Simulation summary

DFT (r2SCAN) run on Al3InAs4 (P-43m), at 6 GPa finished: a-axis length = 5.642 Å, theoretical density = 4.580 g/cm3, average distance from each atom to its closest neighbor = 2.427 Å, shortest bond length from Al to its first coordination sphere = 2.409 Å, largest Al–ligand distance in the first coordination shell = 2.409 Å, ΔV/V = -6.970 %
hybrid DFT (HSE06) run on AlB2As3 (Cm) finished: a-axis length = 6.178 Å, unit-cell parameter b = 3.567 Å, cell length c = 8.988 Å, theoretical density = 4.584 g/cm3, average distance from each atom to its closest neighbor = 2.127 Å, average distance from As to its 3 nearest neighbors = 2.177 Å
DFT (r2SCAN) run on RbNaMgO2 (C2/c) finished: a-axis length = 6.738 Å, unit-cell parameter b = 10.09 Å, cell length c = 5.498 Å, theoretical density = 3.460 g/cm3, average distance from each atom to its closest neighbor = 2.235 Å, conventional unit-cell parameter β = 122.2 °
r2SCAN+rVV10 run on ordered Hf0.5Ti0.5SSe (C2/m) finished: a-axis length = 13.49 Å, unit-cell parameter b = 3.591 Å, cell length c = 6.219 Å, theoretical density = 5.569 g/cm3, average distance from each atom to its closest neighbor = 2.500 Å, conventional unit-cell parameter β = 117.4 °
DFT (r2SCAN) run on Co5Al4Ge (P4/mmm), -0.5% uniaxial strain along [001] finished: a-axis length = 2.854 Å, cell length c = 14.03 Å, theoretical density = 6.904 g/cm3, average distance from each atom to its closest neighbor = 2.446 Å, shortest bond length from Co to its first coordination sphere = 2.435 Å, largest Co–ligand distance in the first coordination shell = 2.859 Å
DFT (r2SCAN) run on K3InI4 (I4/mmm) finished: a-axis length = 7.059 Å, cell length c = 14.16 Å, theoretical density = 3.482 g/cm3, average distance from each atom to its closest neighbor = 3.528 Å, shortest bond length from In to its first coordination sphere = 3.525 Å, largest In–ligand distance in the first coordination shell = 3.530 Å
hybrid DFT (HSE06) run on arsenopyrite-type FeAsTe, -2% uniaxial deformation along [010] finished: a-axis length = 6.169 Å, unit-cell parameter b = 5.987 Å, cell length c = 6.200 Å, theoretical density = 8.241 g/cm3, average distance from each atom to its closest neighbor = 2.378 Å, shortest bond length from Te to its first coordination sphere = 2.527 Å [lab value: unstrained FeAsTe (arsenopyrite type, P21/c): density 7.98 g/cm³ (298 K, X-ray density)]
DFT (r2SCAN) run on Ta6AlGe (Pm-3) finished: a-axis length = 5.163 Å, theoretical density = 14.30 g/cm3, average distance from each atom to its closest neighbor = 2.649 Å
DFT-PBEsol run on MgCu2SiTe4 (I-42m) finished: a-axis length = 6.107 Å, cell length c = 11.69 Å, theoretical density = 5.254 g/cm3, average distance from each atom to its closest neighbor = 2.581 Å
HSE06+D3 run on HfSe2 (R-3m), at 4 GPa finished: a-axis length = 3.668 Å, cell length c = 18.03 Å, theoretical density = 7.978 g/cm3, average distance from each atom to its closest neighbor = 2.634 Å, shortest bond length from Se to its first coordination sphere = 2.634 Å, largest Se–ligand distance in the first coordination shell = 2.634 Å [lab value: HfSe2 (P-3m1) at ambient pressure: density 7.46 g/cm³]
DFT (r2SCAN) run on ordered Cd0.5Zn0.5GeBi2 (I-4), (001) plane strained biaxially by -3% finished: a-axis length = 6.275 Å, cell length c = 13.15 Å, theoretical density = 7.432 g/cm3, average distance from each atom to its closest neighbor = 2.734 Å, shortest bond length from Bi to its first coordination sphere = 2.705 Å, largest Bi–ligand distance in the first coordination shell = 2.842 Å
DFT (r2SCAN) run on Sn7Ge4Si (P3m1) finished: a-axis length = 4.373 Å, cell length c = 21.52 Å, theoretical density = 5.356 g/cm3, average distance from each atom to its closest neighbor = 2.660 Å, shortest bond length from Sn to its first coordination sphere = 2.615 Å, largest Sn–ligand distance in the first coordination shell = 2.810 Å
hybrid DFT (HSE06) run on CsPSSe2 (Immm), -0.8% uniaxial deformation along [100] finished: a-axis length = 7.475 Å, unit-cell parameter b = 9.647 Å, cell length c = 9.898 Å, theoretical density = 3.293 g/cm3, average distance from each atom to its closest neighbor = 2.468 Å, shortest bond length from S to its first coordination sphere = 2.141 Å
DFT (r2SCAN) run on costibite CoSbS finished: a-axis length = 3.625 Å, unit-cell parameter b = 4.844 Å, cell length c = 5.817 Å, theoretical density = 6.919 g/cm3, average distance from each atom to its closest neighbor = 2.350 Å [lab value: a = 3.608, b = 4.873, c = 5.852 Å (diffraction, on the paper's own axes), density 6.89 g/cm³ (costibite, calculated from X-ray cell)]
DFT (r2SCAN) run on Cs2MoCl4Br2 (I4/mmm) finished: a-axis length = 7.439 Å, cell length c = 10.70 Å, theoretical density = 3.720 g/cm3, average distance from each atom to its closest neighbor = 2.724 Å
DFT (r2SCAN) run on ordered ZrSb0.5P0.5 (P6_3/mmc) finished: a-axis length = 3.844 Å, cell length c = 13.32 Å, theoretical density = 6.532 g/cm3, average distance from each atom to its closest neighbor = 2.696 Å